hybrid DFT (HSE06) run on TlVF8 in Amm2, #38, +2% strain applied along the [001] axis finished: longest V bond length in the first coordination shell = 1.955 angstrom, mean ε_trans = -0.770 %
TPSSh run on double perovskite strontium aluminum tantalate, -1% strain applied along the [110] axis finished: theoretical smallest direct gap = 4.531 eV, 50th-percentile optical transition energy = 10.41 eV
TASK run on CaSnO3 (calcium stannate) in P4/mbm, #127, using the CaZrO3 cell parameters finished: strong-absorption onset (α = 10 μm⁻¹) = 4.791 eV, reflectivity at 589 nm = 8.815 %, real refractive index (589 nm) = 1.845, 589 nm extinction coefficient = 0.000, real refractive index (193 nm) = 2.065, 193 nm extinction coefficient = 0.326
DFT (r2SCAN) run on Ca2TaHfO6 in R3, #146 finished: theoretical band gap = 0.00 eV
TM run on Ir4NiCu in P3m1, #156, using the Co4NiCu cell parameters finished: density of states N(E) averaged over approximately EF ± 0.2 eV = 0.939 states/eV per atom
DFT (r2SCAN) run on Ba5Sb2OSe in P4/mmm, #123, using the Ba5Bi2OSe cell parameters finished: strong-absorption onset (α = 10 μm⁻¹) = 1.818 eV, reflectivity at 589 nm = 30.04 %, real refractive index (589 nm) = 3.190, 589 nm extinction coefficient = 0.827, real refractive index (193 nm) = 1.245, 193 nm extinction coefficient = 1.669
hybrid DFT (HSE06) run on MgCdTe2 in Cm, #8, 54% unlike-species pairs, Cm ordering finished: formation enthalpy = -0.81 eV per atom
DFT (r2SCAN) run on Ga4B3As7 in R3m, #160, under biaxial strain of +1% in the (0001) plane finished: atomic volume = 19.1 Å³ per atom
MS2 run on HfTaSnSe6 in P3m1 (remark: doubtful: it includes the strain energy of another functional's geometry) finished: formation enthalpy = -0.81 eV per atom
r²SCANh+SOC run on RbIBr2 (rubidium dibromoiodide) in R-3m, #166, +1.2% strain applied along the [0001] axis finished: theoretical band gap = 2.69 eV
DFT-PBEsol run on Nb3In in P4/mmm, #123 finished: bulk modulus = 155 GPa
HSE06+D3(BJ) run on C4H5BrN2O in P-1, #2, at 2 GPa finished: atomic volume = 9.8 Å³ per atom [expt.: C4H5BrN2O (P-1) at ambient pressure: volume = 11.53 Å³/atom (293 K, diffraction)]
mBEEF run on Kr (krypton) in Fm-3m, #225, under biaxial strain of +2% in the (111) plane finished: average electron effective mass = 0.55 m0 [expt.: unstrained Kr (solid, Fm-3m): electron mass = 0.5 m_e (from Wannier series of methyl iodide impurity, impurity absorption spectra)]
HSEsol run on PdAgZnAl in F-43m, #216 finished: theoretical band gap = 0.00 eV
GLLB-SC run on Sn2SiSe3S in Cc, #9 finished: reciprocal of the direction-averaged inverse hole effective mass = 0.805 m0
DSH run on β-tridymite silica, shear strain of +1.2% between the [1-100] and [0001] directions finished: theoretical smallest direct gap = 10.56 eV [expt.: unstrained SiO2 (P42/mnm): optical gap = 8.75 eV (single crystal, 290 K, optical absorption threshold)]
DFT-PBEsol run on ScAl2 in Fd-3m, #227, using the TmAl2 cell parameters finished: theoretical band gap = 0.00 eV [expt.: unstrained ScAl2 (C15 (Cu2Mg type), Fd-3m): band gap = 0 eV (a metal, no gap)]
WC run on YAlO2S in P4mm, #99, under biaxial strain of -2.4% in the (001) plane finished: theoretical smallest direct gap = 3.219 eV
r²SCAN+D3(BJ)-ATM run on C5H4Br2OS2 in C2/c, #15 finished: atomic volume = 15.0 Å³ per atom [expt.: volume = 15.00 Å³/atom (100 K, diffraction)]
PET-OMat-S (machine-learned potential) run on V4W3 in I4/mmm finished: lowest q = 0 optical phonon frequency ν_opt (minus sign if imaginary) = 53.36 cm-1
hybrid DFT (HSE06) run on Ru2CuAl6 in C2/m, #12, C2/m configuration (remark: doubtful: it includes the strain energy of another functional's geometry) finished: formation enthalpy = -0.33 eV per atom
DFT (LDA) run on Fe2NiAlC in P4/mmm, #123 finished: single-crystal elastic constant C13 = 125.8 GPa, single-crystal elastic constant C33 = 451.3 GPa, single-crystal elastic constant C44 = 86.31 GPa, max. atomic spin moment ms = 0.596 μ_B, magneto-crystalline anisotropy energy per atom (positive values indicate an easy axis) = -0.031 meV/atom, volumetric magnetocrystalline anisotropy Kmc (positive for easy axis, negative for easy plane) = -0.510 MJ/m³
MACE-MPA-0 (machine-learned potential) run on MgLi2PbS4 in I-42m, #121 (remark: without LO-TO splitting) finished: highest phonon wavenumber at q = 0 (without LO–TO splitting) = 359 cm-1
HSE06+D3 run on carbon dioxide phase III, under biaxial strain of +1.5% in the (010) plane (remark: without LO-TO splitting) finished: highest phonon wavenumber at q = 0 (without LO–TO splitting) = 2450 cm-1 [expt.: CO2 (alpha-CO2 (cubic), Pa-3): highest zone-centre phonon = 2344 cm⁻¹ (film, 65 K, infrared transmission spectroscopy)]
DFT (r2SCAN) run on VNi6Si in P4/mmm, -0.8% uniaxial strain along [100] finished: atomic volume = 10.6 Å³ per atom
DFT-PBEsol run on Y2CoWO6 in R-3, #148, AFM, alternating (10-11) planes finished: max. atomic spin moment ms = 1.915 μ_B
MACE-MPA-0 (machine-learned potential) run on MgYRh2Sn2 in P-3m1, on the lattice of MgYRh2Ge2 finished: single-crystal elastic constant C44 = 72.70 GPa, νH = 0.358, speed of sound (longitudinal, polycrystalline) = 5.327 km/s, transverse sound velocity vt of the polycrystalline aggregate = 2.505 km/s, Debye temperature from elastic wave velocities = 320.6 K
MGGAC run on BaHg2P2 in P-3m1 (remark: doubtful: the gap is so narrow that the bands may be crossed or inverted) finished: theoretical smallest direct gap = 0.281 eV
hybrid DFT (HSE06) run on Rh3NiAl4 in P4/mmm, #123 finished: formation enthalpy = -1.19 eV per atom
HSEsol run on Ru2PtNiAl4 in P4mm finished: atomic volume = 12.9 Å³ per atom
PET-MAD-S 1.6 (machine-learned potential) run on Cu4Zn5 in I4/mmm, #139, under biaxial strain of -1% in the (001) plane (remark: doubtful: it relaxed to a cell whose proportions differ from the given one's by over 8%) finished: strain energy per atom = 0.698 meV/atom, mean in-plane stress (negative in compression) = -0.927 GPa
rev-vdW-DF2 run on SeS (selenium monosulfide) in P1, #1, under biaxial strain of +1% in the (001) plane (remark: doubtful: it relaxed to a cell whose proportions differ from the given one's by over 8%) finished: atomic volume = 24.6 Å³ per atom